Br7ClTaY (P1) was studied in DFT-LDA, where its cell volume per atom equals 29.4 Å³/atom.
zinc-blende boron phosphide was studied in MACE-MPA-0 (machine-learned potential), where its cell volume per atom equals 11.6 Å³/atom. In the lab, it shows a volume of 11.68 Å³/atom (diffraction).
Within rSCAN, the (0001) surface of rhombohedral Sb (R-3m) (14.7 Å film) (remark: doubtful: it includes the strain energy of another functional's geometry) is found to have a surface energy γ of 0.11 J/m2.
Within SevenNet-l3i5 (machine-learned potential), BiGa5Sb4 (R3m) is found to have a lowest zone-center optical phonon frequency (negative if imaginary) of 24.60 cm^-1.
Within r²SCAN+SOC, face-centered cubic palladium is found to have a density of states N(E) averaged over approximately EF ± 0.2 eV of 2.001 states/eV per atom and a ⟨vF⟩ of 2.881 10⁵ m/s.
MgTaNbO6 (P42nm) was studied in DFT (PBE), where its reciprocal of the direction-averaged inverse hole effective mass equals 2.045 m0.
The (11-20) surface plane of ordered AlP0.5Sb0.5 (R3m) (t_film = 12.4 Å) was studied in PBE0@PBE, where its theoretical band gap equals 1.86 eV.
Within DFT (r2SCAN), Ga substituting for Si in Ti2Pt2GeSi (Pmn21) (1 in 4) is found to have a lattice parameter a of 3.847 Å, a unit cell dimension b of 6.388 Å, a c of 7.471 Å, an average of the 9 shortest interatomic distances from the doping site of 2.632 Å and a change in average atomic volume of 0.670 %.
Pb substituting for Mg (next to 12 Mg) in LiMg2 (P-3m1) (1 in 16) was studied in DFT (PBEsol), where its lattice parameter a equals 3.160 Å, its c equals 15.14 Å, its average of the 12 shortest interatomic distances from the doping site equals 3.175 Å and its change in average atomic volume equals 0.674 %.
Within LAK, a neutral N vacancy (site 1 of 8) in GeSi5N8 (Pm) (28-atom cell, from the pure elements) (remark: doubtful: it includes the strain energy of another functional's geometry) is found to have an E_f of 5.74 eV.
Within DFT (PBEsol), the (10-10) surface plane of ZrTaN2 (zirconium tantalum nitride) (P-3m1) (t_film = 7.8 Å) is found to have a theoretical band gap of 0.00 eV.
Within PBE+D3(BJ), a sheet of epsilon-indium monoselenide (layer number N = 1) is found to have a ⟨dNN⟩ of 2.662 Å, an out-of-plane distance between the outermost atoms of 5.391 Å and a lattice parameter a of 4.027 Å.
The (10-11) surface plane of Ti3O2 (titanium oxide) (R-3c) (t_film = 4.2 Å) was studied in DFT (PBEsol), where its E_vac − EF equals 3.04 eV.
Within DFT-LDA, the (010) surface of InGaSb2 (Cm) (11.4 Å film) (remark: doubtful) is found to have a density of states N(E) averaged over approximately EF ± 0.2 eV of 0.423 states/eV per atom.
A neutral vacancy on the N sublattice (next to 1 Nb and 4 Ti) in CNNbTi (P-6m2) (supercell of 36 atoms) was studied in r²SCAN+rVV10, where its density of states N(E) averaged over approximately EF ± 0.4 eV equals 0.450 states/eV per atom.
An Y-on-Zr substitution (site 1 of 2) in ordered Hf0.25Zr0.75O2 (P-4m2) (16.7% Y substitution) was studied in DFT (PBE), where its lattice parameter a equals 3.643 Å, its c equals 10.60 Å, its average of the 4 shortest interatomic distances from the doping site equals 2.266 Å and its change in average atomic volume equals 2.246 %.
A C-on-Ge substitution (site 4 of 4) in ordered Si0.5Ge0.5 (P1) (1/16 substitution) was studied in GFN1-xTB (tight binding) (remark: doubtful), where its theoretical widest gap in the density of states around EF equals 0.238 eV. As measured, Si0.5Ge0.5 (alloy, amorphous) has an optical gap of 1.45 eV (film, hydrogenated a-Si,Ge:H, about 50 at.% Ge, glow discharge, Tauc plot).
Within DFT (r2SCAN), the (11-20) surface plane of ordered Mg0.5Cd0.5S0.5Se0.5 (P3m1) (t_film = 4.2 Å) is found to have an ionization energy of 6.61 eV.
The (111) surface plane of β-cobalt (t_film = 10.0 Å) was studied in DFT-LDA (remark: doubtful: it includes the strain energy of another functional's geometry), where its surface energy γ equals 2.98 J/m2. As measured, Co (Fm-3m) has a mean surface energy of 1.95 J/m² (solid-vapour, near melting point).
Within PET-OMat-S (machine-learned potential), intermetallic Ag2In3 (P-3m1) is found to have an elastic modulus C44 of 6.03 GPa.
Within DFT (PBE), a (110) film of MgO (magnesia) (roughly 14 Å in thickness, outermost Mg sites occupied by Ni) is found to have a density of states N(E) averaged over approximately EF ± 0.2 eV of 0.199 states/eV per atom, a DOS spin polarization near EF of -97.04 % and a largest on-site spin moment of 1.500 μB.
Within DFT (PBEsol), the (11-20) surface of Na2ClBr (R-3m) (10.4 Å film) (remark: doubtful: it includes the strain energy of another functional's geometry) is found to have a surface energy γ of 0.31 J/m2.
A neutral N-on-B antisite defect in w-boron nitride (nitrogen-rich, 36 atoms/cell) was studied in PBE+D3 (remark: doubtful: it includes the strain energy of another functional's geometry), where its E_f equals 6.53 eV.
ordered Ta0.5Nb0.5N (P-6m2) was studied in DFT (PBEsol), where its density of states N(E) averaged over approximately EF ± 0.4 eV equals 0.191 states/eV per atom.